Calculations on Ga4Sb3P [P-43m] with revTPSS (remark: doubtful: it includes the strain energy of another functional's geometry) yield a heat of formation of -0.1 eV/atom.
Calculations on Y3CF5 [P-62m] with PET-MAD-S 1.6 (machine-learned potential) yield a heat of formation of -3.2 eV/atom.
With DFT (PBEsol), we obtain for ordered ZnSe0.5Te0.5 [R-3m] a lowest zone-center optical phonon frequency (negative if imaginary) of 45.49 cm-1.
Calculations on LiIr [P-6m2] with DFT (PBE) yield an average volume per atom of 14 Å³ per atom. Experiment gives it a volume of 13.36 Å³/atom (diffraction).
With SevenNet-0 (machine-learned potential), we obtain for ordered PbZr0.5Ti0.5O3 [Pmm2] (biaxial ε∥ = -2.25%, (100) plane) a strain energy of 8.208 meV per atom and a half-trace of the in-plane stress tensor (compression negative) of -4.570 GPa.
Calculations on a 2D form of BiSbSeTe2 with DFT (PBEsol) yield a lowest zone-center optical phonon frequency (negative if imaginary) of 44.38 cm-1.
Calculations on CdHgTe2 [R3m] with DFT (PBEsol) yield an average volume per atom of 34 Å³ per atom.
Calculations on HfZrAs3Se [P4mm] (+3% biaxial strain in the (110) plane, other dimensions held) with DFT-LDA yield a mean nearest-neighbour (NN) spacing of 2.747 angstrom, a d_min(Hf–first shell) of 2.799 angstrom and a longest Hf bond length in the first coordination shell of 2.897 angstrom.
Calculations on 3R-tungsten disulfide [R3m] (applied [1-100]–[0001] shear of +2.4%) with PET-OMAD-S+D3(BJ) (machine-learned potential) yield a strain energy of 0.949 meV per atom and a shear stress of 0.819 GPa.
With DFT (r2SCAN), we obtain for ordered Mg0.375Zn0.625S [Pm] (biaxial ε∥ = +1%, (100) plane) a unit-cell parameter a of 6.667 angstrom, a length of lattice vector b of 3.915 angstrom, a lattice parameter c of 12.80 angstrom, a calculated density of 3.261 g/cm3, a mean nearest-neighbour (NN) spacing of 2.361 angstrom and a d_min(Zn–first shell) of 2.332 angstrom.
With vdW-DF, we obtain for WMo3S3Te5 [Pm] (at 4 GPa) (remark: doubtful) an electron effective mass m* of 0.76 m_e.
With PBE+D3(BJ), we obtain for GaAuSSe [P-3m1] a calculated density of 7.457 g/cm3, a mean nearest-neighbour (NN) spacing of 2.453 angstrom, a unit-cell parameter a of 3.523 angstrom, a lattice parameter c of 15.65 angstrom and a mean distance d_avg of the 4 nearest atoms from the Au site of 2.645 angstrom.